| formula | space group | case | expt. | method | remark | result |
|---|---|---|---|---|---|---|
| Bi2O2Te | I4/mmm | +2% uniaxial strain along [001] | - | r²SCAN | - | V/N 20.6 Å³/atom |
| TaVMoRh | F-43m | - | - | SCAN | - | electronic DOS in a window of about ±0.2 eV centered on the Fermi energy 1.076 states/eV per atom; average vF 2.788 10⁵ m/s |
| Ag2Cu5Al | I4/mmm | - | - | LDA | doubtful: it includes the strain energy of another functional's geometry | enthalpy of formation -0.01 eV atom⁻¹ |
| RbAgH3 | I4/mmm | on the lattice of KAgH3 | - | PET-OMat-S (machine-learned potential) | without LO-TO splitting | highest phonon wavenumber at q = 0 (without LO–TO splitting) 1491 cm-1 |
| orthorhombic LaInO3 | Pnma | -2.25% uniaxial strain along [100] | unstrained LaInO3 (orthorhombic perovskite, Pnma): static permittivity 23.7 (single crystal) | r²SCAN | - | static relative permittivity 25.2 |
| MgLaRu2Ge2 | P4mm | - | - | r²SCAN | - | unit-cell parameter a 4.304 angstrom; unit cell dimension c 6.467 angstrom; density ρ 7.080 g/cm^3; avg. NN distance rNN 2.628 angstrom |
| NaLa2TaO6 | R3 | - | - | r2SCAN+D3(BJ)-ATM | doubtful: it includes the strain energy of another functional's geometry | enthalpy of formation -3.35 eV atom⁻¹ |
| CdHgS2 | I-42d | (100) biaxial strain, ε∥ = +1.5%, ε⊥ = 0 | - | r2SCAN-L | - | E(ε) − E(0) 3.539 meV per atom; mean in-plane normal stress in the tension-positive convention 1.660 GPa |
| Ag2CoSiO4 | I-42m | - | - | r²SCAN | - | V/N 12.8 Å³/atom |
| TiPtPd2 | P4/mmm | - | - | r2SCAN+rVV10 | - | enthalpy of formation -0.78 eV atom⁻¹ |
| Ba2TaSnO6 | P4/mmm | -1.5% uniaxial strain parallel to [110] | - | TM | - | electronic DOS in a window of about ±0.2 eV centered on the Fermi energy 0.130 states/eV per atom; E(ε) − E(0) 2.345 meV per atom; longitudinal stress in uniaxial tension (+) or compression (−) -3.222 GPa |
| TaSnS2Se2 | P3m1 | - | - | r2SCAN+rVV10 | - | V/N 22.4 Å³/atom |
| Li3Y6Al2In | Immm | - | - | HSE | - | V/N 24.9 Å³/atom |
| LiVCoAl | F-43m | -2.4% biaxial strain in the (001) plane | - | HSE | - | calculated direct gap Eg,dir 1.249 eV; E(ε) − E(0) 13.18 meV per atom; mean in-plane normal stress in the tension-positive convention -7.827 GPa |
| Cs2BiOF5 | I4mm | - | - | r²SCAN | doubtful: two programs disagree under PBEsol | unit-cell parameter a 6.504 angstrom; unit cell dimension c 9.610 angstrom |
| SrMg2N2 | P-3m1 | -1.5% uniaxial strain parallel to [1-100] | - | MN12-SX | - | calculated Eg 3.02 eV |